[r2SCAN+rVV10] WCaBa2O6 (I4/m): E_f = -3.14 eV per atom
[GGA-PBEsol] AlGaIn3P5 (R3m): E_f = -0.29 eV per atom
[GGA-PBEsol] Zr2Hf2SiGe3O16 (P-4m2): E_f = -2.84 eV per atom
[PET-MAD-S 1.6 (machine-learned potential)] GeSb2Se4 (R3m) (remark: doubtful: it includes the strain energy of another functional's geometry): E_f = -0.21 eV per atom
[GGA-PBEsol] TiS2 (I-42d): E_f = -1.05 eV per atom [experiment: TiS2 (A (low-temperature solid), P-3m1): formation enthalpy -407.1 kJ/mol (298 K)]
[PBEsol+SOC] GeSn3Si2N8 (Pm) (remark: doubtful: it includes the strain energy of another functional's geometry): E_f = -0.26 eV per atom
[r²SCAN] Zr2Ga (I4/mcm): E_f = -0.54 eV per atom [experiment: formation enthalpy -160 kJ/mol (give or take 0.022, by direct synthesis calorimetry)]
[MACE-MPA-0 (machine-learned potential)] SnGeSi10 (Pm): E_f = 0.04 eV per atom
[GGA-PBEsol] AuLi3 (Fm-3m): E_f = -0.37 eV per atom
[DFT-LDA] Pb2SSe (R-3m) (remark: doubtful: it includes the strain energy of another functional's geometry): E_f = -0.56 eV per atom
[RPBE] IrMn3 (P6_3/mmc): E_f = -0.12 eV per atom
[GGA-PBEsol] NbZrHf4C2N4 (Amm2): E_f = -1.58 eV per atom
[GGA-PBE] In2S3 (Imm2): E_f = -0.53 eV per atom [experiment: In2S3 (I41/amd): formation enthalpy -85 kcal/mol (298 K)]
[RPBE] InAlO3 (R32) (remark: doubtful: it includes the strain energy of another functional's geometry): E_f = -1.97 eV per atom
[r²SCAN] TiTa3Ge2Si6 (C2): E_f = -0.38 eV per atom
[GGA-PBE] GeSiO4 (C222_1) (remark: doubtful: it includes the strain energy of another functional's geometry): E_f = -2.15 eV per atom